Computed values

[DFT-LDA] VRuCoGa (No. 216): N(E) within ~0.2 eV of EF = 1.052 states/eV per atom, Fermi velocity averaged over the Fermi surface = 1.693 10⁵ m/s, spin polarization near EF = 61.94 %, maximum local spin moment = 0.606 Bohr magnetons
[r²SCAN] Sn₃Sb₂As(1 0 0) surface (No. 139), 8.5 Å thick: average nearest-neighbour interatomic distance = 2.868 Å, slab thickness between the outermost nuclei = 7.238 Å, minimum atomic pair distance r_min = 2.706 Å
[HSE] Ti₂Ni₂GaBi (No. 122): calculated energy band gap = 0.66 eV
[r²SCAN] Ru₂Co₂NiAl₅ (No. 166): ΔEf = -0.68 eV atom⁻¹
[PET-MAD-S 1.6+D3(BJ) (machine-learned potential)] Na₄AlGa₃P₄H₄ (No. 8): compression modulus = 43 GPa
[HSE] Mg4Ag2Cu (R-3m), neutral Ag vacancy, 28-atom cell, from the pure elements (remark: doubtful: it includes the strain energy of another functional's geometry): defect formation energy = 0.75 eV
[HSEsol] WSnS₄, Cr incorporated on the Sn sublattice in a sheet, 1 out of 6: spin polarization near EF = 16.24 %, cell spin magnetic moment = 0.477 Bohr magnetons, maximum local spin moment = 2.630 Bohr magnetons
[r²SCAN] AgZn₂GaS₄ (No. 121): ΔEf = -0.82 eV atom⁻¹
[DFT-LDA] HfPd (Cmcm): N(E) within ~0.4 eV of EF = 0.732 states/eV per atom
[PET-MAD-S 1.6 (machine-learned potential)] Sc₃TiIr₄ (No. 123): GH = 63.80 GPa, isotropic Young's modulus in the Voigt–Reuss–Hill (VRH) scheme = 169.7 GPa, elastic constant C11 = 251.0 GPa, elastic constant C12 = 98.66 GPa, elastic constant C13 = 147.1 GPa, elastic constant C33 = 211.5 GPa
[r²SCAN] Zr₄P₃S (No. 166), neutral vacancy on the P sublattice (site 2 of 2), cell size N_atoms = 32: N(E) within ~0.4 eV of EF = 0.501 states/eV per atom
[vdW-DF-cx] MnP-type VS(1 1 0) surface, 4.1 Å thick (remark: doubtful: it includes the strain energy of another functional's geometry): surface energy σ = 1.60 J m-2
[HSE] YRhBi₂(1 0 0) surface (No. 129), 6.8 Å thick (remark: doubtful): E_vac − E_CBM = 3.90 eV
[GGA-PBEsol] TaMnPt₆ (No. 123): volume per atom = 15.0 Å3/atom
[r2SCAN+rVV10] Sc₃GaO (No. 194), neutral vacancy on the Sc sublattice, cell size N_atoms = 30: N(E) within ~0.4 eV of EF = 0.711 states/eV per atom
[GGA-PBEsol] WSi₄C₅ (No. 160), vanadium incorporated on the W sublattice, 1 out of 4: N(E) within ~0.4 eV of EF = 0.230 states/eV per atom
[HSE] HfMo₂O₈ (No. 164), freestanding sheet, 1-layer slab: calculated minimum direct band gap = 4.955 eV, mh* (harmonic average over directions) = 5.190 m₀
[MGGAC] BeZn₂S₃(0 1 0) surface (No. 44), 11.0 Å thick: E_vac − E_CBM = 2.72 eV
[DFT-LDA] Ti₂Pt₂Pd (No. 127), neutral H at an interstitial site, cell size N_atoms = 30: N(E) within ~0.4 eV of EF = 0.773 states/eV per atom
[PET-MAD-S 1.6 (machine-learned potential)] Ta₃MoAs₃P (No. 8): GH = 100.4 GPa, isotropic Young's modulus in the Voigt–Reuss–Hill (VRH) scheme = 251.1 GPa, Poisson's ratio from the Hill-averaged bulk and shear moduli = 0.250, polycrystalline longitudinal elastic wave velocity vl = 5.197 km s⁻¹, S-wave velocity of the polycrystalline material = 3.001 km s⁻¹, Debye temperature from elastic constants = 388.5 K
[WC] AgCuAl₂Te₄ (No. 121): electron band mass = 0.09 m₀
[HSE12s] Fe₄Pt₂Pd₃(1 0 0) surface (No. 12), 8.0 Å thick: work function = 4.23 eV
[r²SCAN] ScTa₃Nb₅ (No. 44): mass density = 10.46 g/cc, average nearest-neighbour interatomic distance = 2.801 Å, unit-cell parameter a = 3.326 Å, b = 10.01 Å, unit-cell edge length c = 10.04 Å, mean nearest-neighbour (NN) distance of niobium for a coordination number of 8 = 2.876 Å
[rVV10] InGaSSe (No. 12), Ge incorporated on the Ga sublattice, 1 out of 6 (remark: doubtful: the moment doesn't fit the electron count, so bands are partly filled on this k-mesh): cell spin magnetic moment = 0.778 Bohr magnetons, maximum local spin moment = 0.129 Bohr magnetons
[GAM] Ca₂RuAg₃O₆ (No. 12), Zn incorporated on the Ag sublattice (3-fold site), 1 out of 9 (remark: not the ground state): cell spin magnetic moment = 8 Bohr magnetons, maximum local spin moment = 1.980 Bohr magnetons
[HSE06+D3(BJ)] NbMo3S4Se4 (P-6m2): N(E) within ~0.4 eV of EF = 0.179 states/eV per atom
[HSE] chalcopyrite MgSiAs₂ (No. 122): calculated maximum bandgap in the neighbourhood of the Fermi energy = 1.831 eV, calculated ε(lowest unoccupied) − ε(highest occupied) = 1.831 eV [experiment: band gap = 1.83 eV]
[r2SCAN+D3(BJ)] BeSe (No. 164), As incorporated on the Se sublattice, 1 out of 18: unit-cell parameter a = 3.622 Å, unit-cell edge length c = 6.401 Å, average distance from the dopant site to its 4 nearest neighbors = 2.252 Å, relative change in mean atomic volume = -0.229 %
[HSE] CaY₂ZrO₆ (No. 146), Cd incorporated on the Y sublattice (site 2 of 2), 1 out of 8 (remark: doubtful: it includes the strain energy of another functional's geometry): substitution energy = 9.04 eV
[r²SCAN] CaLaSe2 (I41/amd), Br substituting for Se, 1 in 16: unit-cell parameter a = 6.034 Å, unit-cell edge length c = 12.04 Å, average distance from the dopant site to its 6 nearest neighbors = 3.111 Å, relative change in mean atomic volume = 0.128 %
[AM05] Ti₂InN (No. 194), Ca incorporated on the In sublattice, 1 out of 8: N(E) within ~0.4 eV of EF = 0.596 states/eV per atom
[r²SCAN] YAuO2 (P63/mmc), (10-10) surface, 15.3 Å film: E_vac − E_CBM = 2.61 eV